{"formula": "Sr6YAl(BO3)6", "sg": "R-3", "case": "carriers: electrons", "xc": "HSE06 with spin-orbit coupling where it matters", "electron effective mass m* [m₀]": 0.52}
{"formula": "V2O5", "sg": "P4/n", "case": "temperature: 900, bands: hse06, carriers: electrons, doping: 19", "xc": "AMSET without the carriers' screening of phonons (r2SCAN's bands fitted to HSE06's, with spin-orbit coupling)", "n-type carrier mobility at 900 K computed with AMSET [cm2/V·s]": 3, "electron mobility μ_e at 900 K along the second-highest-mobility axis (AMSET) [cm2/V·s]": 5, "POP share of the total electron scattering rate at 900 K (pure crystal) [%]": 98, "polar optical phonon scattering rate of electrons in the pure crystal at 900 K [per ps]": 339.7, "electron mobility at n = 10¹⁹ cm⁻³ and 900 K (AMSET) [cm2/V·s]": 3, "σ (AMSET, n_e = 10¹⁹ cm⁻³, T = 900 K) [S/cm]": 5}
{"formula": "ReAlGe", "sg": "I4mm", "xc": "r2SCAN", "D_calc [g cm⁻³]": 11.12, "E_coh per atom [eV atom⁻¹]": 5.27}
{"formula": "Y4C3", "sg": "I-43d", "xc": "r2SCAN", "bulk modulus K [GPa]": 82}
{"formula": "ordered InAs0.5P0.5", "sg": "P-4m2", "xc": "HSE06", "calculated band gap [eV]": 0.8}
{"formula": "Ag4WO5", "sg": "I-4", "case": "temperature: 600, bands: hse06, carriers: holes, doping: 19", "xc": "perturbation theory (r2SCAN+U)", "ion-clamped dielectric constant passed to AMSET": 5.4}
{"formula": "Gd3Si3B(001) surface", "sg": "Imm2", "xc": "r2SCAN", "γ_surf [J m⁻²]": 1.0}
{"formula": "CuPd2O3", "sg": "Cccm", "xc": "r2SCAN+U", "shear modulus G [GPa]": 42, "Young's modulus [GPa]": 115}
{"formula": "Ag2Mg2CdTe4(10-11) surface", "sg": "P-3m1", "xc": "r2SCAN+rVV10", "γ_surf [J m⁻²]": 0.5}
{"formula": "Cu7Be6", "sg": "I4/mmm", "case": "(110) surface", "xc": "r2SCAN", "WF [eV]": 5.1}
{"formula": "Ba2Fe4OS5", "sg": "P21", "xc": "Meep, on r2SCAN with the gap of HSE06", "193 nm extinction ratio as a wire-grid polarizer [dB]": 57.6, "pass-axis transmittance of the wire grid at 193 nm [%]": 28}
{"formula": "Sr7LaSi16", "sg": "Cmmm", "xc": "r2SCAN+rVV10", "bulk modulus K [GPa]": 57}
{"formula": "TiPdAu3", "sg": "Cm", "xc": "LDA", "D_calc [g cm⁻³]": 15.94, "signed distance to the hull of all other phases (positive above) [meV/atom]": -39, "electronic DOS g(E_F) [per eV per atom]": 0.33}
{"formula": "Pb3Hf2S7", "sg": "Cmc21", "xc": "r2SCAN+rVV10", "E_form [eV atom⁻¹]": -1.2}
{"formula": "BiPd3Te2", "sg": "P63/mmc", "case": "wavelength: 1000, thickness: 10", "xc": "r2SCAN, from the optical spectrum", "Drude plasma frequency [eV]": 5.11}
{"formula": "NaCdAs", "sg": "Pbca", "experiment": "NaCdAs (Pnma): volume 22.71 Å³/atom (diffraction)", "xc": "HSEsol", "volume [Å³/atom]": 22}